DFT results

Calculations on Li4MnPu3Se8 (R-3m, No. 166) with r2SCAN yield a size of the spin moment per manganese atom with spin-orbit interaction included of 4.46 μB, a size of the spin moment per plutonium atom with spin-orbit interaction included of 4.44 μB and a net spin moment with SOC of 18.56 μB per formula unit.

Calculations on Fr2HgF4 (I4/mmm, No. 139) with HSE06 yield a computed direct gap Eg^dir of 5.12 eV, a computed band gap in the presence of spin-orbit coupling of 3.58 eV and a computed smallest same-k valence-to-conduction gap with SOC of 4.94 eV.

With r²SCAN+rVV10, we obtain for ZnN2H4Te (P21) a cell volume per atom of 13 Å3/atom. Measurements on ZnN2H4Te (P21) find a volume of 13.15 Å³/atom (293 K, diffraction).

Calculations on Li2Co(SO4)2 (P21/c, No. 14) with HSE06 yield a maximum absolute site-projected moment within Co spheres of 2.67 μB. In experiments on it, the ordered moment is 3.33 μB (for Co, 1.85 K, neutron powder diffraction).

Calculations on LaCuGaAl2 (Imm2, No. 44) with r2SCAN yield a volume-normalised absorption cross-section of a small spherical particle in water over 400–700 nm of 13 μm²/μm³ and a volume-normalised absorption cross-section of a small spherical particle in water over 700–1350 nm of 4.6 μm²/μm³.

With r2SCAN, we obtain for MoRh4 (I4/m, No. 87) a formation enthalpy of -0.1 eV/atom.

With r2SCAN, we obtain for Nb9O21(PO4) (C2, No. 5) a Bader partial charge averaged over Nb sites of 2.91 e, a Bader partial charge averaged over P sites of 3.90 e and a Bader partial charge averaged over O sites of -1.20 e.

With r2SCAN, we obtain for VRuIr6 (P4/mmm, No. 123) a Ru NQCC (absolute value) of 21.4 MHz and a highest nuclear quadrupole resonance frequency of ruthenium of 6.42 MHz.

Calculations on LiCu3O2 (Ibam) with r²SCAN shifted to the HSE06 gap yield a n (E ∥ a, λ = 589 nm) of 2.72, a refractive index n along [010] at λ = 589 nm of 2.89 and an index of refraction for c-polarized light (589 nm) of 3.04.

Calculations on CuFeBr3Cl (P1, No. 1) with r²SCAN+U+rVV10 yield an electron effective mass at 18° from [1−10] of 17 m₀ and an electron effective mass at 18° from [110] of 25 m₀.

With r2SCAN, we obtain for Sc4PbC2S (P-6m2, No. 187) a density of states at the Fermi level with spin-orbit coupling of 0.20 per eV per atom.

With r2SCAN, we obtain for LaHgGe (C2/m) a 5d-projected local density of states at the Fermi level per eV per lanthanum atom of 0.75, a 4f-projected local density of states at the Fermi level per eV per lanthanum atom of 0.099, a 5d-projected local density of states at the Fermi level per eV per mercury atom of 0.013, a 4s-projected local density of states at the Fermi level per eV per germanium atom of 0.043 and a 4p-projected local density of states at the Fermi level per eV per germanium atom of 0.21.

Calculations on CeSbN (P4/nmm, No. 129) with r2SCAN yield an unscreened Drude ħω_p of 2.90 eV, a lowest principal unscreened plasma frequency of 0.26 eV, a lowest volume plasmon energy Ep of 14.87 eV, a solar absorptance at zero transmittance of 47 %, a luminous transmittance of a 10 nm thick film of 26 % and a width of the hyperbolic region of 0.00 eV.

Calculations on Tl3LaY2S6 (C2/m) with r²SCAN+rVV10 yield a formation enthalpy of -1.7 eV/atom.

Calculations on K2PaUS6 (P4/mmm) with r²SCAN+rVV10 yield an energy above the convex hull of 22 meV/atom, a crystal binding energy relative to isolated atoms of 4.99 eV/atom, a density ρ of 4.38 g/cm^3 and a formation energy per atom including spin-orbit coupling of -1.690 eV/atom.

With r2SCAN, we obtain for Y2RhCu (Amm2) a computed bandgap energy of 0.0 eV.